DFT results

monoclinic Er2Si2O7 [C2/m, no. 12]
functional: CHGNet 0.3.0 (machine-learned potential)
volume per atom: 13.1 Å3/atom
observed: Er2Si2O7 (P21/c): volume = 12.69 Å³/atom (diffraction)

monoclinic BiAl2Ni4Sb [Pm, no. 6], uniaxial strain ε = +1% along [001]
functional: LDA
calculated E_g: 0.00 eV

orthorhombic Ga2Pt2ZrSr [Imm2, no. 44], at 0.5 GPa
functional: PW91
electronic density of states near the Fermi level (within about 0.2 eV): 0.600 states/eV per atom

NbAs [P63/mmc]
functional: LDA
volume per atom: 17.2 Å3/atom
observed: NbAs (I41md): volume = 17.39 Å³/atom (diffraction)

monoclinic ordered Sn0.25Ge0.25Si0.5O2 [C2, no. 5], (001) biaxial strain, ε = -1.5%
functional: r2SCAN
calculated E_g: 4.14 eV

monoclinic Ni3PdSi4 [Pm, no. 6]
functional: GFN1-xTB (tight binding)
remark: doubtful: it relaxed to a cell whose proportions differ from the given one's by over 8%
incompressibility: 102 GPa

WMo2N3 [P-6m2], -3% uniaxial strain along [0001]
functional: SevenNet-l3i5 (machine-learned potential)
total energy per atom referenced to zero strain: 13.45 meV/atom
stress along the uniaxial loading direction (positive for tension): -13.66 GPa

MnBi2Se4, sheet
functional: PBE
calculated E_g: 0.60 eV

clausthalite (PbSe)
functional: GW (G₀W₀@PBE)
calculated E_g: 0.78 eV
observed: band gap = 0.27 eV (halite)

trigonal ordered In0.75Al0.25As [P3m1, no. 156]
functional: PBEsol
Hill shear modulus: 26.86 GPa
Hill-averaged Young's modulus: 69.58 GPa
second-order elastic constant C11: 96.57 GPa
second-order elastic constant C12: 44.21 GPa
second-order elastic constant C13: 29.26 GPa
second-order elastic constant C33: 110.6 GPa

trigonal Al2InSb3 [P3m1, no. 156], +1.5% [1-100] uniaxial strain, lateral dimensions fixed
functional: PET-OMAD-S (machine-learned potential)
lowest q = 0 optical phonon frequency ν_opt (minus sign if imaginary): 37.91 cm⁻¹

TiSn3O8 [Immm]
functional: HSE06
calculated E_g: 3.39 eV

orthorhombic CoMnSi [Pnma, no. 62]
functional: MACE-MPA-0 (machine-learned potential)
volume per atom: 12.0 Å3/atom
observed: volume = 12.27 Å³/atom (diffraction)

orthorhombic TaSi2 [Cmcm, no. 63]
functional: r²SCAN+rVV10
electronic density of states near the Fermi level (within about 0.2 eV): 0.374 states/eV per atom

cubic TiPbO3 [Pm-3m, no. 221], at 8 GPa
functional: BLYP
calculated minimum vertical band gap: 1.726 eV

α-quartz SiO2 [P3221, no. 154]
functional: non-SCC DFTB (tight binding)
volume per atom: 12.3 Å3/atom
observed: volume = 13.03 Å³/atom (diffraction)

monoclinic ordered Sn1.5GeSi0.5N4 [Pm, no. 6]
functional: SevenNet-l3i5 (machine-learned potential)
remark: without LO-TO splitting
highest optical phonon frequency at Γ: 824 cm⁻¹

orthorhombic Na4SbNbAs4 [I222, no. 23]
functional: PBE
remark: doubtful; without LO-TO splitting
highest optical phonon frequency at Γ: 283 cm⁻¹

zinc-blende BP, uniaxial strain ε = -1% along [110]
functional: CHGNet 0.3.0 (machine-learned potential)
total energy per atom referenced to zero strain: 0.202 meV/atom
stress along the uniaxial loading direction (positive for tension): -0.596 GPa

trigonal Zn3S2Te [P3m1, no. 156]
functional: LDA
remark: doubtful: the gap is so narrow that the bands may be inverted
reciprocal of the direction-averaged inverse hole effective mass: 0.221 mₑ

tetragonal Ga2NiO4 [I4/mmm, no. 139]
functional: PET-OMat-S (machine-learned potential)
volume per atom: 10.8 Å3/atom

LaBiAl2O6 [P4/nbm]
functional: revTPSS
remark: doubtful: it includes the strain energy of another functional's geometry
E_f: -2.78 eV atom⁻¹

trigonal NbSiC2 [P3m1, no. 156]
functional: LAK
volume per atom: 12.4 Å3/atom

tetragonal PdPt [I41/amd, no. 141], shear strain of +1.2% between the [001] and [110] directions
functional: PET-OMAD-S (machine-learned potential)
total energy per atom referenced to zero strain: 0.491 meV/atom
shear component of the stress tensor: 0.885 GPa